Simulation summary

CdSe (P3221) / PET-MAD-S 1.6 (machine-learned potential) / Hill shear modulus 19.11 GPa / E_Hill 50.21 GPa / elastic stiffness constant C11 64.91 GPa / elastic stiffness constant C12 26.30 GPa / elastic stiffness constant C13 36.41 GPa / elastic stiffness constant C33 82.75 GPa; vs experimental value: CdSe (P63mc): shear modulus = 15.3 GPa, Young's modulus = 50 GPa
TiSiC2 (P3m1), P3m1 order with 38% unlike pairs / GGA-PBEsol / hole conductivity effective mass (directional harmonic mean) 1.820 mₑ / energy relative to the P63mc ordering -5.426 meV per atom
CaCeCuO4 (Aem2), +1% biaxial strain in the (001) plane, other dimensions held / MACE-MPA-0 (machine-learned potential) / elastic strain energy 1.837 meV per atom / direction-averaged in-plane stress σ_ip (positive for tension) 2.212 GPa
WMo (Cmmm) / GGA-PBEsol / K_0 304 GPa
AlF3 (Pm-3m), -2% biaxial strain in the (001) plane / r2SCAN+D3(BJ) / atomic volume 11.4 A^3/atom; vs experimental value: unstrained AlF3 (R-3c): volume = 10.90 Å³/atom (diffraction)
AuCuNiSn (#216) / GGA-PBEsol / density of states N(E) averaged over approximately E_F ± 0.2 eV 0.464 states/eV per atom / Fermi velocity averaged over the Fermi surface 7.110 10⁵ m/s
NbW3S7Se (#156) / GFN1-xTB (tight binding) / elastic stiffness constant C33 86.67 GPa / elastic stiffness constant C44 6.20 GPa
Ba2TiSnO6 (#225) / GGA-PBEsol / lowest zone-centre optic mode frequency (negative when imaginary) 120.1 cm-1 / mean high-frequency relative permittivity 5.312 / mean long-wavelength refractive index 2.305 / birefringence (n_e − n_o) 0.000